Relaxed structures from a DFT study of Sc on Mo's site in MoS2 (R3m)

They can include metastable forms and reference structures, such as a clean host or a free molecule. Learned potentials proposed many of the starting structures, and made any amorphous part.

A periodic cell (Mo15S32Sc, charge -2, net moment 1 μB), relaxed in HSE06:
48
Lattice="6.3508 -3.6667 -6.1949 0 7.3333 -6.1949 6.3508 3.6667 6.1949" pbc="T T T"
S 6.353 -1.708 -7.753
S 6.353 3.669 -7.752
S 1.688 6.362 -7.759
S 11.018 6.362 -7.761
S 4.764 0.955 -7.75
S 7.942 0.955 -7.749
S 3.202 3.652 -7.75
S 9.503 3.652 -7.75
S 4.794 6.408 -7.745
S 7.911 6.408 -7.746
Mo 4.759 -0.85 -6.205
Mo 7.946 -0.849 -6.203
Mo 3.188 1.841 -6.205
Mo 9.518 1.842 -6.204
Mo 6.353 1.854 -6.205
Mo 1.632 4.541 -6.207
Mo 11.075 4.542 -6.208
Mo 4.781 4.575 -6.207
Mo 7.926 4.575 -6.208
Mo 3.238 7.311 -6.205
Mo 9.469 7.312 -6.207
S 6.352 -1.711 -4.656
S 4.765 0.956 -4.658
S 7.941 0.957 -4.657
S 3.204 3.652 -4.661
S 6.353 3.671 -4.663
S 9.503 3.654 -4.661
S 1.688 6.361 -4.654
S 4.795 6.405 -4.664
S 7.913 6.406 -4.665
S 11.018 6.361 -4.654
S 3.165 1.831 -1.528
S 6.351 1.837 -1.536
S 9.538 1.832 -1.53
S 4.763 4.585 -1.538
S 7.941 4.586 -1.539
S 6.352 7.34 -1.535
Mo 6.353 -0.007 -0.01
Mo 4.759 2.75 -0.005
Mo 7.946 2.75 -0.007
Mo 6.353 5.5 -0.007
Sc 6.353 10.987 -0.014
S 3.163 1.827 1.512
S 6.354 1.835 1.525
S 9.542 1.827 1.51
S 4.763 4.587 1.528
S 7.943 4.586 1.527
S 6.353 7.346 1.51

A periodic cell (Mo15S32Sc, charge -3), relaxed in HSE06:
48
Lattice="6.3508 -3.6667 -6.1949 0 7.3333 -6.1949 6.3508 3.6667 6.1949" pbc="T T T"
S 6.351 -1.738 -7.775
S 4.765 0.937 -7.758
S 7.937 0.937 -7.758
S 3.197 3.656 -7.758
S 6.351 3.665 -7.759
S 9.504 3.656 -7.757
S 1.668 6.371 -7.768
S 4.783 6.408 -7.751
S 7.92 6.407 -7.75
S 11.034 6.371 -7.768
Mo 4.745 -0.866 -6.211
Mo 3.192 1.84 -6.215
Mo 6.352 1.844 -6.217
Mo 9.512 1.84 -6.215
Mo 1.629 4.539 -6.212
Mo 11.074 4.539 -6.211
Mo 4.777 4.573 -6.215
Mo 7.926 4.573 -6.215
Mo 3.229 7.323 -6.209
Mo 6.352 7.319 -6.212
Mo 9.474 7.324 -6.209
S 4.766 0.943 -4.669
S 7.937 0.943 -4.669
S 3.202 3.651 -4.669
S 6.351 3.664 -4.674
S 9.501 3.651 -4.668
S 4.787 6.403 -4.671
S 7.916 6.403 -4.671
S 6.351 -1.729 -4.64
S 1.677 6.363 -4.644
S 11.027 6.363 -4.644
S 3.17 1.829 -1.537
S 6.351 1.831 -1.545
S 9.531 1.829 -1.538
S 4.76 4.586 -1.548
S 7.941 4.586 -1.548
S 6.35 7.344 -1.538
Mo 4.763 2.75 -0.015
Mo 1.607 2.8 -0.016
Mo 7.94 2.75 -0.015
Mo 6.352 5.5 -0.016
S 3.17 1.829 1.506
S 6.351 1.83 1.516
S 9.533 1.83 1.506
S 4.759 4.586 1.516
S 7.944 4.587 1.516
S 6.352 7.343 1.503
Sc 6.352 3.666 6.187

A periodic cell (Mo15S32Sc, net moment 1 μB), relaxed in HSE06:
48
Lattice="6.3508 -3.6667 -6.1949 0 7.3333 -6.1949 6.3508 3.6667 6.1949" pbc="T T T"
S 3.22 3.643 -7.751
S 9.487 3.641 -7.751
S 1.7 6.353 -7.75
S 7.897 6.402 -7.753
S 11 6.351 -7.751
S 6.351 -1.698 -7.74
S 4.766 0.965 -7.739
S 7.948 0.959 -7.739
S 6.353 3.668 -7.747
S 4.803 6.407 -7.743
Mo 4.774 -0.83 -6.194
Mo 7.947 -0.843 -6.194
Mo 3.182 1.839 -6.195
Mo 6.357 1.858 -6.195
Mo 1.678 4.545 -6.202
Mo 11.035 4.531 -6.203
Mo 4.785 4.576 -6.199
Mo 7.923 4.577 -6.2
Mo 3.252 7.309 -6.2
Mo 9.436 7.296 -6.202
S 6.352 -1.705 -4.654
S 6.355 3.674 -4.651
S 10.997 6.349 -4.655
S 1.701 6.353 -4.653
S 4.803 6.407 -4.653
S 4.765 0.967 -4.646
S 7.95 0.961 -4.648
S 3.22 3.646 -4.645
S 9.489 3.645 -4.646
S 7.899 6.401 -4.645
S 3.17 1.834 -1.523
S 6.356 1.839 -1.533
S 9.544 1.828 -1.517
S 4.772 4.586 -1.534
S 7.943 4.586 -1.535
S 6.352 7.354 -1.52
Mo 6.357 -0.003 -0.003
Mo 4.764 2.752 0.001
Mo 7.95 2.753 0.001
Mo 3.179 5.506 -0.001
Mo 6.359 5.503 0
Sc 6.35 10.986 -0.009
S 3.17 1.83 1.52
S 6.357 1.836 1.534
S 9.545 1.822 1.514
S 4.773 4.587 1.538
S 7.942 4.587 1.539
S 6.351 7.362 1.508

A periodic cell (Mo15S32Sc, charge -1, net moment 2 μB), relaxed in HSE06:
48
Lattice="6.3508 -3.6667 -6.1949 0 7.3333 -6.1949 6.3508 3.6667 6.1949" pbc="T T T"
S 1.69 6.371 -7.757
S 11.016 6.37 -7.759
S 6.352 -1.708 -7.749
S 4.763 0.97 -7.746
S 7.946 0.967 -7.746
S 3.191 3.658 -7.74
S 6.354 3.67 -7.745
S 9.517 3.657 -7.74
S 4.801 6.403 -7.743
S 7.905 6.4 -7.746
Mo 4.765 -0.818 -6.197
Mo 7.949 -0.823 -6.197
Mo 3.182 1.843 -6.197
Mo 6.355 1.858 -6.198
Mo 4.781 4.576 -6.2
Mo 7.928 4.577 -6.2
Mo 3.241 7.282 -6.198
Mo 9.463 7.279 -6.199
S 3.193 3.659 -4.656
S 6.355 3.672 -4.655
S 9.517 3.657 -4.656
S 4.802 6.4 -4.652
S 7.905 6.398 -4.65
S 6.352 -1.707 -4.645
S 4.764 0.971 -4.646
S 7.947 0.968 -4.647
S 1.691 6.37 -4.64
S 11.014 6.368 -4.639
S 3.16 1.83 -1.515
S 6.355 1.836 -1.539
S 9.55 1.829 -1.513
S 4.767 4.578 -1.535
S 7.943 4.579 -1.535
S 6.353 7.325 -1.537
Mo 6.356 0.004 -0.003
Mo 4.769 2.744 0
Mo 7.941 2.746 0
Mo 3.177 5.509 -0.003
Mo 6.356 5.493 0
Mo 4.752 8.204 -0.005
Mo 7.957 8.207 -0.004
Sc 6.351 10.983 -0.004
S 3.158 1.828 1.511
S 6.356 1.834 1.54
S 9.553 1.826 1.509
S 4.767 4.579 1.536
S 7.944 4.579 1.536
S 6.353 7.329 1.528

A periodic cell (Mo15S32Sc, charge +1, net moment 2 μB), relaxed in DD-RSH-CAM:
48
Lattice="6.3508 -3.6667 -6.1949 0 7.3333 -6.1949 6.3508 3.6667 6.1949" pbc="T T T"
S 1.71 6.355 -7.751
S 4.812 6.401 -7.751
S 7.895 6.401 -7.752
S 11 6.356 -7.754
S 6.354 -1.685 -7.74
S 4.759 0.971 -7.741
S 7.948 0.971 -7.741
S 3.213 3.64 -7.748
S 9.495 3.64 -7.749
S 6.353 3.668 -7.744
Mo 4.769 -0.819 -6.193
Mo 7.941 -0.819 -6.193
Mo 3.176 1.836 -6.194
Mo 6.355 1.857 -6.193
Mo 1.665 4.536 -6.202
Mo 11.044 4.536 -6.204
Mo 4.783 4.578 -6.2
Mo 7.926 4.578 -6.201
Mo 3.269 7.283 -6.201
Mo 9.441 7.283 -6.204
S 6.354 -1.693 -4.655
S 6.355 3.676 -4.652
S 1.709 6.357 -4.654
S 10.998 6.356 -4.655
S 4.758 0.973 -4.643
S 7.951 0.973 -4.643
S 3.212 3.646 -4.646
S 9.497 3.647 -4.648
S 4.812 6.402 -4.646
S 7.898 6.401 -4.648
S 3.159 1.83 -1.517
S 6.354 1.84 -1.537
S 9.549 1.831 -1.518
S 4.77 4.578 -1.536
S 7.938 4.579 -1.535
S 6.355 7.344 -1.524
Mo 6.355 0.007 -0.003
Mo 4.761 2.745 0.002
Mo 7.948 2.745 0.002
Mo 3.183 5.502 0
Mo 6.354 5.501 -0.001
Sc 6.354 10.991 -0.011
S 3.16 1.826 1.515
S 6.355 1.838 1.539
S 9.549 1.825 1.514
S 4.772 4.58 1.539
S 7.936 4.58 1.539
S 6.353 7.352 1.511

A periodic cell (Mo15S32Sc, net moment 3 μB), relaxed in DD-RSH-CAM:
48
Lattice="6.3508 -3.6667 -6.1949 0 7.3333 -6.1949 6.3508 3.6667 6.1949" pbc="T T T"
S 6.354 -1.704 -7.755
S 1.694 6.361 -7.759
S 11.014 6.362 -7.76
S 4.761 0.961 -7.743
S 7.946 0.962 -7.743
S 3.212 3.646 -7.749
S 9.495 3.646 -7.75
S 6.354 3.668 -7.744
S 4.803 6.403 -7.75
S 7.905 6.403 -7.75
Mo 4.76 -0.828 -6.196
Mo 7.949 -0.828 -6.196
Mo 3.178 1.837 -6.196
Mo 6.354 1.853 -6.197
Mo 1.667 4.537 -6.199
Mo 11.043 4.537 -6.2
Mo 4.784 4.578 -6.199
Mo 7.926 4.578 -6.199
Mo 3.258 7.293 -6.2
Mo 9.452 7.293 -6.201
S 6.355 3.67 -4.653
S 6.354 -1.708 -4.64
S 4.761 0.963 -4.647
S 7.948 0.963 -4.647
S 3.213 3.647 -4.645
S 9.496 3.647 -4.646
S 1.697 6.358 -4.639
S 4.804 6.402 -4.645
S 7.905 6.402 -4.646
S 11.011 6.358 -4.64
S 3.165 1.834 -1.518
S 6.354 1.835 -1.538
S 9.542 1.834 -1.518
S 4.77 4.582 -1.537
S 7.938 4.582 -1.537
S 6.354 7.349 -1.52
Sc 0.004 0.001 -0.004
Mo 6.355 -0.002 -0.002
Mo 4.769 2.751 -0.001
Mo 7.94 2.75 0
Mo 3.18 5.504 -0.002
Mo 6.355 5.503 -0.001
S 3.165 1.83 1.513
S 6.354 1.834 1.537
S 9.544 1.83 1.513
S 4.771 4.582 1.537
S 7.937 4.582 1.537
S 6.354 7.354 1.51

A periodic cell (Mo15S32Sc, charge -1), relaxed in DD-RSH-CAM:
48
Lattice="6.3508 -3.6667 -6.1949 0 7.3333 -6.1949 6.3508 3.6667 6.1949" pbc="T T T"
S 6.354 -1.687 -7.733
S 4.763 0.964 -7.741
S 7.945 0.964 -7.741
S 3.208 3.644 -7.742
S 9.5 3.643 -7.741
S 6.354 3.668 -7.748
S 1.703 6.353 -7.742
S 4.803 6.408 -7.738
S 7.905 6.407 -7.739
S 11.007 6.352 -7.744
Mo 4.767 -0.84 -6.194
Mo 7.942 -0.84 -6.193
Mo 3.186 1.838 -6.196
Mo 9.523 1.837 -6.195
Mo 6.355 1.859 -6.197
Mo 1.64 4.544 -6.202
Mo 11.069 4.544 -6.203
Mo 4.785 4.573 -6.202
Mo 7.924 4.573 -6.203
Mo 3.244 7.301 -6.198
Mo 9.466 7.301 -6.201
S 6.354 -1.691 -4.658
S 3.21 3.649 -4.657
S 9.499 3.649 -4.657
S 6.355 3.675 -4.654
S 1.702 6.354 -4.659
S 4.804 6.405 -4.661
S 7.907 6.405 -4.661
S 11.006 6.353 -4.66
S 4.764 0.967 -4.648
S 7.944 0.967 -4.647
S 3.161 1.831 -1.519
S 6.353 1.84 -1.53
S 9.546 1.831 -1.52
S 4.766 4.581 -1.53
S 7.941 4.582 -1.531
S 6.354 7.34 -1.528
Mo 6.356 0 -0.004
Mo 4.758 2.746 0.004
Mo 7.951 2.747 0.003
Mo 6.354 5.499 0
Sc 6.354 10.988 -0.008
S 3.16 1.826 1.521
S 6.355 1.837 1.534
S 9.548 1.826 1.518
S 4.766 4.584 1.536
S 7.943 4.584 1.535
S 6.354 7.348 1.515

A periodic cell (Mo15S32Sc, charge -2, net moment 1 μB), relaxed in DD-RSH-CAM:
48
Lattice="6.3508 -3.6667 -6.1949 0 7.3333 -6.1949 6.3508 3.6667 6.1949" pbc="T T T"
S 6.353 -1.707 -7.755
S 6.353 3.669 -7.751
S 1.688 6.361 -7.76
S 11.018 6.361 -7.763
S 4.764 0.955 -7.749
S 7.941 0.955 -7.748
S 3.203 3.651 -7.749
S 9.503 3.652 -7.749
S 4.794 6.408 -7.744
S 7.911 6.408 -7.745
Mo 4.76 -0.85 -6.205
Mo 7.946 -0.849 -6.203
Mo 3.189 1.84 -6.205
Mo 9.518 1.841 -6.204
Mo 6.353 1.854 -6.205
Mo 1.634 4.542 -6.208
Mo 11.074 4.543 -6.208
Mo 4.781 4.575 -6.207
Mo 7.926 4.575 -6.208
Mo 3.238 7.311 -6.204
Mo 6.353 7.326 -6.204
Mo 9.47 7.311 -6.207
S 6.352 -1.71 -4.654
S 4.765 0.956 -4.658
S 7.941 0.957 -4.657
S 3.204 3.652 -4.662
S 6.353 3.671 -4.664
S 9.503 3.654 -4.662
S 1.688 6.36 -4.653
S 4.795 6.405 -4.665
S 7.913 6.406 -4.666
S 11.017 6.361 -4.653
S 3.165 1.831 -1.527
S 6.351 1.837 -1.535
S 9.539 1.831 -1.53
S 4.763 4.585 -1.537
S 7.941 4.586 -1.538
S 6.352 7.342 -1.534
Mo 4.759 2.75 -0.005
Mo 7.946 2.75 -0.007
Mo 6.353 5.501 -0.007
Sc 6.353 10.987 -0.014
S 3.162 1.827 1.512
S 6.354 1.835 1.524
S 9.543 1.827 1.509
S 4.763 4.587 1.527
S 7.943 4.586 1.526
S 6.353 7.348 1.509

A periodic cell (Mo15S32Sc, charge -3), relaxed in DD-RSH-CAM:
48
Lattice="6.3508 -3.6667 -6.1949 0 7.3333 -6.1949 6.3508 3.6667 6.1949" pbc="T T T"
S 6.351 -1.737 -7.777
S 4.765 0.937 -7.758
S 7.937 0.938 -7.758
S 3.197 3.656 -7.758
S 6.351 3.665 -7.759
S 9.504 3.656 -7.757
S 1.669 6.37 -7.77
S 4.783 6.408 -7.75
S 11.033 6.37 -7.769
S 7.92 6.407 -7.75
Mo 4.747 -0.866 -6.211
Mo 7.956 -0.865 -6.21
Mo 3.192 1.84 -6.215
Mo 6.352 1.844 -6.217
Mo 9.512 1.84 -6.215
Mo 1.631 4.54 -6.212
Mo 11.072 4.54 -6.211
Mo 4.778 4.573 -6.215
Mo 7.926 4.573 -6.215
Mo 3.229 7.321 -6.209
Mo 6.352 7.318 -6.212
Mo 9.474 7.321 -6.208
S 4.766 0.943 -4.669
S 7.937 0.943 -4.669
S 3.202 3.651 -4.669
S 6.351 3.664 -4.675
S 9.5 3.651 -4.668
S 4.788 6.403 -4.672
S 7.916 6.403 -4.672
S 6.351 -1.727 -4.639
S 1.678 6.362 -4.643
S 11.026 6.363 -4.642
S 3.169 1.829 -1.536
S 6.351 1.831 -1.544
S 9.532 1.828 -1.536
S 4.761 4.586 -1.547
S 7.941 4.586 -1.547
S 6.35 7.346 -1.537
Mo 4.763 2.75 -0.015
Mo 7.941 2.75 -0.015
Mo 6.352 5.501 -0.016
S 3.169 1.828 1.505
S 6.351 1.83 1.515
S 9.534 1.829 1.504
S 4.759 4.586 1.516
S 7.944 4.587 1.515
S 6.352 7.345 1.502
Sc 6.352 3.666 6.188

A periodic cell (Mo15S32Sc, net moment 1 μB), relaxed in DD-RSH-CAM:
48
Lattice="6.3508 -3.6667 -6.1949 0 7.3333 -6.1949 6.3508 3.6667 6.1949" pbc="T T T"
S 3.22 3.642 -7.75
S 9.488 3.64 -7.751
S 1.701 6.352 -7.752
S 7.897 6.402 -7.752
S 10.999 6.351 -7.752
S 6.351 -1.697 -7.741
S 4.765 0.965 -7.738
S 7.948 0.958 -7.738
S 6.353 3.668 -7.745
S 4.802 6.408 -7.743
Mo 4.773 -0.833 -6.194
Mo 7.947 -0.846 -6.194
Mo 3.182 1.839 -6.195
Mo 6.357 1.857 -6.194
Mo 1.678 4.545 -6.202
Mo 11.035 4.533 -6.203
Mo 4.784 4.576 -6.2
Mo 7.924 4.578 -6.2
Mo 3.25 7.31 -6.201
Mo 9.437 7.296 -6.203
S 6.352 -1.704 -4.652
S 6.355 3.675 -4.652
S 10.996 6.349 -4.653
S 1.702 6.352 -4.651
S 4.802 6.408 -4.655
S 4.764 0.967 -4.647
S 7.95 0.96 -4.648
S 3.22 3.646 -4.645
S 9.489 3.645 -4.647
S 7.899 6.402 -4.646
S 3.17 1.834 -1.524
S 6.356 1.839 -1.532
S 9.544 1.828 -1.518
S 4.772 4.586 -1.534
S 7.943 4.586 -1.535
S 6.352 7.355 -1.52
Mo 6.357 -0.002 -0.003
Mo 4.762 2.751 0.001
Mo 7.952 2.752 0.001
Mo 3.179 5.505 0
Mo 6.359 5.504 0
Sc 6.351 10.986 -0.009
S 3.171 1.83 1.52
S 6.357 1.837 1.533
S 9.544 1.822 1.515
S 4.774 4.587 1.537
S 7.942 4.587 1.539
S 6.351 7.363 1.507

A periodic cell (Mo15S32Sc, charge -1, net moment 2 μB), relaxed in DD-RSH-CAM:
48
Lattice="6.3508 -3.6667 -6.1949 0 7.3333 -6.1949 6.3508 3.6667 6.1949" pbc="T T T"
S 6.352 -1.707 -7.751
S 1.69 6.37 -7.759
S 11.016 6.37 -7.761
S 4.763 0.969 -7.745
S 7.947 0.966 -7.745
S 3.191 3.658 -7.739
S 6.354 3.67 -7.744
S 9.517 3.656 -7.74
S 4.8 6.403 -7.741
S 7.905 6.4 -7.745
Mo 4.766 -0.819 -6.197
Mo 7.949 -0.825 -6.197
Mo 3.182 1.842 -6.197
Mo 6.355 1.857 -6.198
Mo 4.781 4.576 -6.2
Mo 7.928 4.576 -6.2
Mo 3.239 7.284 -6.198
Mo 9.463 7.278 -6.199
S 3.193 3.658 -4.656
S 6.355 3.671 -4.656
S 9.516 3.657 -4.656
S 4.801 6.401 -4.654
S 7.905 6.398 -4.651
S 6.352 -1.706 -4.643
S 4.763 0.971 -4.647
S 7.948 0.967 -4.648
S 1.691 6.369 -4.638
S 11.014 6.368 -4.637
S 3.161 1.831 -1.515
S 6.355 1.836 -1.539
S 9.55 1.829 -1.513
S 4.768 4.578 -1.534
S 7.943 4.579 -1.534
S 6.353 7.326 -1.536
Mo 6.356 0.004 -0.003
Mo 4.769 2.744 0
Mo 7.941 2.746 0.001
Mo 3.178 5.508 -0.003
Mo 6.356 5.494 0
Mo 4.751 8.204 -0.005
Mo 7.959 8.209 -0.005
Sc 6.351 10.984 -0.004
S 3.159 1.829 1.511
S 6.356 1.834 1.54
S 9.553 1.826 1.508
S 4.768 4.579 1.535
S 7.944 4.579 1.536
S 6.353 7.33 1.527
